Calculated properties

According to PBEsol, the rubidium thallium tin chloride RbTlSn2Cl6 in R3 has a lowest zone-centre optic mode frequency (negative when imaginary) of 38.73 1/cm, an average high-frequency dielectric constant of 4.176 and a polarization-averaged long-wavelength refractive index of 2.043. At the LDA level, Mn2GeS4 in I-42m (lattice parameters set to Mn2GeSe4 values) shows a maximum spin magnetic moment on a single atom of 4.348 μB. In the lab, unstrained Mn2GeS4 (orthorhombic, Pnma) shows an ordered moment of 4.7 μB (for Mn, 4.2 K). At the PBEsol level, the Ba-Au-Sn compound BaAuSn in P63/mmc ((11-20) biaxial strain, ε∥ = +1.5%, ε⊥ = 0) shows a lowest zone-centre optic mode frequency (negative when imaginary) of 37.60 1/cm. According to PET-OMAD-S (machine-learned potential), GaAl2P2As in I-4m2 has a heat of formation of -0.46 eV/atom. According to r2SCAN+SOC, the tin cadmium mercury telluride Sn3Cd2HgTe6 in P3m1 (remark: doubtful: it includes the strain energy of another functional's geometry) has a heat of formation of -0.21 eV/atom. At the PBEsol level, the yttrium osmium silicide YOs2Si2 in I4/mmm shows a crystal density of 10.64 g/cm3, a mean distance to the closest neighbouring atom of 2.535 angstrom, a lattice constant a of 4.119 angstrom, a c of 9.666 angstrom and an average Y-site bond length (16 nearest neighbors) of 3.167 angstrom. Measurements on it find a = 4.135 Å (diffraction). At the N12 level, the calcium gold silicide CaAuSi3 in I4mm shows a heat of formation of -0.34 eV/atom. According to MACE-MPA-0 (machine-learned potential), the calcium zinc oxide Ca3ZnO4 in Pm (remark: without LO-TO splitting) has a highest optical phonon frequency at Γ of 460 1/cm. At the r2SCAN level, the scandium zirconium silicide ScZr2Si in I-4m2 shows a heat of formation of -0.34 eV/atom. According to MACE-MPA-0 (machine-learned potential), MgYZn4 in P6/mmm has a Hill-averaged shear modulus GH of 35.56 GPa, a Young's modulus (Voigt–Reuss–Hill average) of 88.92 GPa, a C11 of 130.1 GPa, a C12 of 36.09 GPa, a C13 of 33.14 GPa and a C33 of 82.30 GPa. According to GW (G₀W₀@HSE06), the potassium sodium gold selenide KNaAu2Se2 in Amm2 has a computed minimum direct energy gap of 3.302 eV. At the SCAN+rVV10 level, zincblende ZnS in F-43m (ε_[001] = -2%, uniaxial) shows an atomic volume of 19.1 Å³/atom. Measurements on unstrained ZnS (F-43m) find a volume of 19.78 Å³/atom (diffraction). According to PET-OMat-S (machine-learned potential), ε-Ti2N has an atomic volume of 12.4 Å³/atom. Measurements on it find a volume of 12.37 Å³/atom (diffraction). According to r2SCAN, InN in F-43m (+1.2% biaxial strain in the (001) plane) has a crystal density of 6.779 g/cm3, a mean distance to the closest neighbouring atom of 2.172 angstrom, a minimum first-shell coordination distance d_min of N of 2.172 angstrom, a longest N–neighbour distance in the first coordination sphere of 2.172 angstrom and a strain along the (001) plane normal of -1.657 %. Measurements on unstrained InN (cubic, F-43m) find a density of 6.97 g/cm³ (X-ray). According to SOGGA, SrMgAg2Al2 in C2/m has a density of states N(E) averaged over approximately EF ± 0.4 eV of 0.412 states/eV per atom. According to HSE06, the titanium carbide Ti3C in Cmcm has a computed VBM–CBM gap of 0.00 eV. According to PET-OMAD-S (machine-learned potential), the Mg-Sc-Cu compound MgScCu2 in Fm-3m has a heat of formation of -0.21 eV/atom. At the r2SCAN50 level, the cesium lutetium sulfide CsLuS2 in R-3m shows a computed minimum direct energy gap of 6.317 eV. At the r2SCAN+D3(BJ)-ATM level, CGa4Cl6O in R3m shows a hole conductivity effective mass (directional harmonic mean) of 1.126 m_0. According to r2SCAN+D3(BJ), the indium aluminum gallium nitride InAl3Ga2N6 in Cm has a heat of formation of -1.08 eV/atom. According to PBEsol, CdZnGa6 in P4/mmm (remark: without LO-TO splitting) has a highest optical phonon frequency at Γ of 155 1/cm. At the SevenNet-l3i5 (machine-learned potential) level, beta-Sn in I41/amd (+1.5% uniaxial strain along [100], other dimensions held) shows a strain energy per atom of 1.304 meV per atom and a uniaxial stress (tension positive) of 0.947 GPa. According to CAM-B3LYP, the calcium magnesium oxide Ca2MgO3 in Immm has a computed minimum direct energy gap of 9.105 eV. According to WC, Al2Ga2As3Sb in Amm2 has a hole conductivity effective mass (directional harmonic mean) of 0.111 m_0. According to optPBE-vdW, K2MgGeO4 in I-4 has a heat of formation of -2.23 eV/atom. At the HSE06 level, the rhodium gallium sulfide RhGaS in Pmn21 shows a heat of formation of -0.67 eV/atom. At the HSE06 level, Y3SbSe2 in Immm (on the lattice of Y3SbTe2) shows a computed VBM–CBM gap of 0.00 eV. According to MACE-MPA-0 (machine-learned potential), the scandium manganese gold carbide Sc2MnAuC in P4/mmm (at p = 2 GPa) (remark: not the ground state) has an atomic volume of 15.2 Å³/atom. According to HSE06, ZnAlAsO in Pca21 has a lattice constant a of 6.209 angstrom, a unit-cell parameter b of 7.138 angstrom, a c of 5.970 angstrom, a crystal density of 4.601 g/cm3, a mean distance to the closest neighbouring atom of 2.027 angstrom and an average distance d_avg from Zn to the 3 nearest atoms of 2.113 angstrom. According to r2SCAN, LaC in I4/mmm has a density of states N(E) averaged over approximately EF ± 0.4 eV of 0.509 states/eV per atom. At the r2SCAN level, SbNbO4 in Cmc21 shows an atomic volume of 13.9 Å³/atom. When SbNbO4 (Pna21) is measured, the volume is 13.47 Å³/atom (diffraction). According to TM, the sodium potassium iodide NaK2I3 in I4/mmm has a hole conductivity effective mass (directional harmonic mean) of 1.063 m_0.